NaNbO$_{3}$ (sodium niobium oxide) [R3c] by PBEsol → average volume per atom 12 Å3/atom; vs observed: volume = 11.93 Å³/atom (84 K, diffraction)
PbGe$_{11}$ [P3m1] by PBE → average volume per atom 25 Å3/atom
zinc-blende gallium(III) nitride, +3% biaxial strain in the (001) plane by PBEsol → average volume per atom 12 Å3/atom; vs observed: unstrained GaN (P63mc): volume = 11.52 Å³/atom (diffraction)
Ta$_{2}$In$_{3}$ [P4/m] by PET-OMat-S (machine-learned potential) → average volume per atom 20 Å3/atom
CaAl$_{2}$SnO$_{6}$ [R32] by r2SCAN → average volume per atom 10 Å3/atom
coccinite (mercury(II) iodide), -1.2% biaxial strain in the (001) plane by PBE+D3(BJ) → average volume per atom 40 Å3/atom; vs observed: unstrained HgI2 (P42/nmc): volume = 39.46 Å³/atom (diffraction)
cubic magnesium stannide by TPSS → average volume per atom 26 Å3/atom; vs observed: volume = 25.73 Å³/atom (diffraction)
Ba$_{2}$ScSbO$_{6}$ [P4/mmm], P4/mmm order with 33% unlike pairs by PBE → average volume per atom 14 Å3/atom